Task: estimate the DFT-PBE result for CoMn$_3$Te$_4$ (C2/m).
Answer: theoretical band gap E$_g$ 0.00 eV

As measured, unstrained TeO2 (α, P41212) has an optical gap of 3.75 eV.
Q: What does HSE06@PBE give for alpha-TeO2 (P41212) (-1.2% uniaxial strain along [110])?
A: The theoretical band gap E$_g$ is 3.96 eV.

When unstrained Lu2O3 (Ia-3) is measured, the band gap is 5.5 eV (optical edge).
Task: estimate the DFT-r2SCAN result for Lu$_2$O$_3$ (lutetia) (P$\bar{4}$m2) (on the lattice of Gd2O3).
Answer: theoretical band gap E$_g$ 1.68 eV

Q: What does WC give for AuInSn$_2$ (P$\bar{3}$m1)?
A: The theoretical band gap E$_g$ is 0.00 eV.

Q: What does DFT-HSE06 give for ZrSn$_2$S$_3$Se$_3$ (Cm)?
A: The theoretical band gap E$_g$ is 1.08 eV.

Task: estimate the DFT-r2SCAN result for NbW (R-3m).
Answer: theoretical band gap E$_g$ 0.00 eV

Task: estimate the DFT-HSE06 result for Mg$_3$ZnF$_8$ (C2/m).
Answer: theoretical band gap E$_g$ 8.26 eV

Task: estimate the DFT-PBE result for MgCdZn2S4 (Pm) (+3% biaxial strain in the (001) plane, other dimensions held).
Answer: theoretical band gap E$_g$ 1.69 eV

Q: What does r2SCANh give for MgMnSe$_2$ (P$\bar{4}$m2) (at 1.5 GPa)?
A: The theoretical band gap E$_g$ is 3.65 eV.

Task: estimate the HSE06@PBE result for GaB$_5$As$_6$ (Pmm2) (-2% uniaxial strain along [001]).
Answer: theoretical band gap E$_g$ 0.93 eV

Q: What does DFT-r2SCAN give for CdZn$_2$Sc$_2$O$_6$ (R3m)?
A: The theoretical band gap E$_g$ is 1.88 eV.

Experimentally, Mo0.5W0.5Se2 (monolayer, P63/mmc) has an optical gap of 1.57 eV (monolayer, 300 K, photoluminescence).
Q: What does HSE06@PBE give for WMoSe$_4$ (P$\bar{6}$m2) (-2.4% biaxial strain in the (0001) plane) (remark: doubtful: the step to a band edge, which was taken from another method's bands, may not hold here)?
A: The theoretical band gap E$_g$ is 1.40 eV.

Q: What does rSCAN give for Hf$_2$Ti$_3$N$_5$ (I4/mmm)?
A: The theoretical band gap E$_g$ is 0.00 eV.

Q: What does revTPSS give for AuCu$_3$Sn$_4$ (P2/m) (+3% uniaxial strain along [100])?
A: The theoretical band gap E$_g$ is 0.00 eV.

Measurements on Ba2ZrTiO6 (alloy, Pm-3m) find a band gap of 3.3 eV (diffuse reflectance).
Q: What does RPBE give for Ba$_2$ZrTiO$_6$ (Fm$\bar{3}$m)?
A: The theoretical band gap E$_g$ is 2.27 eV.

Task: estimate the DFT-HSE06 result for WSeTe (R3m).
Answer: theoretical band gap E$_g$ 1.15 eV